Computed values

TaW in P4/nmm (4 + 4 superlattice) was studied in DFT-PBEsol, where its V/N equals 16.6 Å³ per atom.
3C-SiC in F-43m (at 2 GPa) was studied in DFT-PBEsol, where its V/N equals 10.2 Å³ per atom. Measurements on SiC (F-43m) at ambient pressure find a volume of 10.35 Å³/atom (diffraction).
ZrO2 in P4_2/nmc (+2% (001) biaxial strain) was studied in rigid-ion Morse (force field) (remark: doubtful), where its V/N equals 11.4 Å³ per atom. As measured, unstrained ZrO2 (P42/nmc) has a volume of 11.13 Å³/atom (diffraction).
Within DFT-PBE, ordered ZnS0.5Te0.5 in R3m is found to have a V/N of 24.5 Å³ per atom.
Mg2Pb in Fm-3m was studied in PET-OMAD-S (machine-learned potential), where its V/N equals 26.5 Å³ per atom. In the lab, Mg2Pb (Fm-3m) shows a volume of 26.62 Å³/atom (diffraction).
Within BKS (force field), alpha-quartz SiO2 in P3_121 (-2.4% (0001) biaxial strain) is found to have a V/N of 12.2 Å³ per atom. Measurements on unstrained SiO2 (P3121) find a volume of 12.62 Å³/atom (diffraction).
Within DFT-PBEsol, CaTl3 in Pm-3m is found to have a V/N of 27.0 Å³ per atom. When it is measured, the volume is 27.54 Å³/atom (diffraction).
Zn3NSb in Pm-3m was studied in DFT-PBEsol, where its V/N equals 15.1 Å³ per atom.
LaYRu6B4 in P6/mmm was studied in DFT (LDA), where its V/N equals 12.8 Å³ per atom.
face-centered tetragonal In (+1.5% (110) biaxial strain) was studied in PET-OMAD-S (machine-learned potential), where its V/N equals 25.6 Å³ per atom. In experiments on unstrained In (I4/mmm), the volume is 26.02 Å³/atom (diffraction).
Within DFT (LDA), BN in P-6m2 (+3% (0001) biaxial strain) is found to have a V/N of 9.1 Å³ per atom. Experiment gives unstrained BN (F-43m) a volume of 5.91 Å³/atom (diffraction).
wurtzite MgSe was studied in PET-OMAD-S (machine-learned potential), where its V/N equals 26.1 Å³ per atom.
Within PET-OMat-S (machine-learned potential), NbRuRhGa in P4mm is found to have a V/N of 15.1 Å³ per atom.
Within DFT-PBEsol, AlCu in R-3m is found to have a V/N of 13.3 Å³ per atom. When AlCu (C2/m) is measured, the volume is 14.03 Å³/atom (diffraction).
NaAg2 in Fd-3m was studied in DFT-PBE, where its V/N equals 21.8 Å³ per atom. As measured, it has a volume of 20.72 Å³/atom (diffraction).
Within PET-OMat-S (machine-learned potential), ordered Ga0.5Al0.5N in P4/mmm (+1.2% (001) biaxial strain) is found to have a V/N of 9.2 Å³ per atom.
zinc blende ZnSe was studied in PET-OMat-S (machine-learned potential), where its V/N equals 23.6 Å³ per atom. When it is measured, the volume is 22.55 Å³/atom (diffraction).
SiPt in Pmma was studied in DFT-PBEsol, where its V/N equals 14.3 Å³ per atom. When SiPt (Pnma) is measured, the volume is 14.79 Å³/atom (diffraction).
rutile MgF2 in P4_2/mnm was studied in WC, where its V/N equals 11.1 Å³ per atom. In the lab, it shows a volume of 10.73 Å³/atom (diffraction).
Within DFT-PBEsol, CsCl-type AuZn (under uniaxial strain of +0.5% in the [111] direction) is found to have a V/N of 15.3 Å³ per atom. In the lab, unstrained AuZn (Pm-3m) shows a volume of 15.58 Å³/atom (diffraction).
AlB2-type VB2 in P6/mmm was studied in AM05, where its V/N equals 7.7 Å³ per atom. As measured, it has a volume of 7.93 Å³/atom (295 K, diffraction).
face-centered cubic Pd was studied in DFT-r2SCAN, where its V/N equals 14.9 Å³ per atom. In the lab, it shows a volume of 14.71 Å³/atom (diffraction).
Within DFT-PBEsol, ordered GaAs0.75P0.25 in P-43m is found to have a V/N of 22.0 Å³ per atom.
calcite-type ScBO3 in R-3c was studied in vdW-DF-cx, where its V/N equals 10.0 Å³ per atom. When ScBO3 (R-3c) is measured, the volume is 9.93 Å³/atom (diffraction).